{"formula": "TiWAlC", "sg": "P-6m2", "case": "P-6m2 order with 33% unlike pairs", "xc": "DFT-PBE", "DOS within ~0.4 eV of EF [states/eV per atom]": 0.476}
{"formula": "trigonal TaTi₃Se₈ (tantalum titanium selenide)", "sg": "P-3m1", "case": "+1.2% equibiaxial strain in (0001)", "xc": "DFT-PBE", "DOS within ~0.4 eV of EF [states/eV per atom]": 0.380}
{"formula": "trigonal Sc₄In₂N₃Sb₃", "sg": "P3m1", "case": "lattice parameters set to In₂Al₄N₃Sb₃ values", "xc": "DFT (LDA)", "DOS within ~0.4 eV of EF [states/eV per atom]": 0.393}
{"formula": "Ni", "sg": "Fm-3m", "case": "spins ferromagnetic", "xc": "DFT (LDA)", "DOS within ~0.4 eV of EF [states/eV per atom]": 1.616, "spin polarisation near the Fermi level [%]": -64.89, "maximum site-projected spin moment [Bohr magnetons]": 0.674, "measured": "Ni (Fm-3m): ordered moment 0.62 μB (for Ni, neutron scattering)"}